{"compound": "AsSeCl", "space_group": "C2/m", "system": "sheet, 1 layer", "method": "rVV10", "calculated band gap Eg [eV]": 1.27}
{"compound": "LiAlH4", "space_group": "I41/a", "method": "r²SCAN", "calculated band gap Eg [eV]": 4.56}
{"compound": "ZrPd2Sb(10-10) surface", "space_group": "P63/mmc", "system": "11.5-Å-thick slab", "method": "HSE", "calculated band gap Eg [eV]": 0.00}
{"compound": "SrNi2Ga2", "system": "(001) thin film, ~9 Å thick, indexed on the ordered crystal's axes, outermost Ni replaced by Rh", "method": "HSE", "calculated band gap Eg [eV]": 0.00}
{"compound": "Sc2In2S(11-20) surface", "space_group": "R-3m", "system": "7.0-Å-thick slab", "method": "HSE", "calculated band gap Eg [eV]": 0.00}
{"compound": "Ti3Cu2(110) surface", "space_group": "I4/mmm", "system": "6.5-Å-thick slab", "method": "r²SCAN", "calculated band gap Eg [eV]": 0.00}
{"compound": "BaPt2Ga2", "system": "(100) thin film, approximately 9 Å thick, with Sn on the outermost Ga sites", "method": "MS-B86bl", "calculated band gap Eg [eV]": 0.00}
{"compound": "Nb2Ru3Al(110) surface", "space_group": "P4/mmm", "system": "8.7-Å-thick slab", "method": "HSE", "calculated band gap Eg [eV]": 0.00}
{"compound": "TiSnS3Se", "space_group": "Pm", "system": "freestanding sheet, 2 ML", "method": "DFT-LDA", "calculated band gap Eg [eV]": 0.30}
{"compound": "Ti2WB2(100) surface", "space_group": "P4/mbm", "system": "9.0-Å-thick slab", "method": "r²SCAN", "calculated band gap Eg [eV]": 0.00}
{"compound": "WTi2VC4(010) surface", "space_group": "C2/m", "system": "7.5-Å-thick slab", "method": "HSEsol", "calculated band gap Eg [eV]": 0.00}
{"compound": "SrLa2S2F4", "space_group": "I4/mmm", "method": "r²SCAN", "calculated band gap Eg [eV]": 2.23}
{"compound": "TiNbC(11-20) surface", "space_group": "R3m", "system": "6.2-Å-thick slab", "method": "GGA-PBEsol", "calculated band gap Eg [eV]": 0.00}
{"compound": "Cd4ZnSSe4(11-20) surface", "space_group": "R3m", "system": "6.3-Å-thick slab", "method": "HSE", "calculated band gap Eg [eV]": 2.46}
{"compound": "Cd2Ga8Sb8TeS", "space_group": "Pm", "method": "r2SCANh", "calculated band gap Eg [eV]": 0.83}
{"compound": "In3Se4", "space_group": "C2/m", "system": "(110) surface, 11.4 Å film", "method": "r2SCAN+SOC", "calculated band gap Eg [eV]": 0.00, "experimental value": "In3Se4 (phase not stated): optical gap = 0.55 eV (approximate, self-doped n-type)"}
{"compound": "MgCd5Te6(010) surface", "space_group": "Cm", "system": "20.6-Å-thick slab", "method": "HSE", "calculated band gap Eg [eV]": 2.05}
{"compound": "Mg2GaAl2", "space_group": "P2/m", "system": "(100) surface, 13.0 Å film", "method": "HSE", "calculated band gap Eg [eV]": 0.00}
{"compound": "Si4C3Ge", "space_group": "Pm", "method": "r²SCAN", "calculated band gap Eg [eV]": 0.00}
{"compound": "WRu12(001) surface", "space_group": "Im-3", "system": "10.7-Å-thick slab", "method": "GGA-PBEsol", "calculated band gap Eg [eV]": 0.00}
{"compound": "Sc4IrNi2(0001) surface", "space_group": "R-3m", "system": "21.5-Å-thick slab", "method": "r²SCAN", "calculated band gap Eg [eV]": 0.00}
{"compound": "MoNiSi", "space_group": "Pnma", "system": "(001) surface, 10.4 Å film", "method": "HSE", "calculated band gap Eg [eV]": 0.00}
{"compound": "V5Cr(100) surface", "space_group": "Cmmm", "system": "4.1-Å-thick slab", "method": "HSE", "calculated band gap Eg [eV]": 0.00}
{"compound": "CsGeTaS5", "space_group": "P-1", "method": "SG4", "calculated band gap Eg [eV]": 1.10, "experimental value": "CsGeTaS5 (triclinic): band gap = 1.99 eV"}
{"compound": "ZrIr2", "space_group": "I41/amd", "method": "HISS", "calculated band gap Eg [eV]": 0.00, "experimental value": "ZrIr2 (Fd-3m): band gap = 0 eV (a metal, no gap)"}
{"compound": "Sc2InN(10-10) surface", "space_group": "P63/mmc", "system": "11.2-Å-thick slab", "method": "HSE", "calculated band gap Eg [eV]": 0.00}
{"compound": "RaAs2O6", "space_group": "P-31m", "method": "optB86b-vdW", "calculated band gap Eg [eV]": 3.50}
{"compound": "Ag2CdSiSeTe3", "space_group": "P1", "method": "GGA-PBEsol", "calculated band gap Eg [eV]": 0.17}
{"compound": "Fe2P2O7", "space_group": "P21/c", "system": "(010) surface, 14.7 Å film", "method": "PBEsol+DMFT", "calculated band gap Eg [eV]": 4.00}
{"compound": "HfPtGe", "space_group": "Pnma", "method": "HSE", "calculated band gap Eg [eV]": 0.00}
{"compound": "CaLa2ZrO6(11-20) surface", "space_group": "R-3", "system": "6.0-Å-thick slab", "method": "HSE", "calculated band gap Eg [eV]": 4.55}
{"compound": "ordered Ba0.5Ca0.5O", "space_group": "P4/mmm", "method": "DD-r2SCANH", "calculated band gap Eg [eV]": 4.65}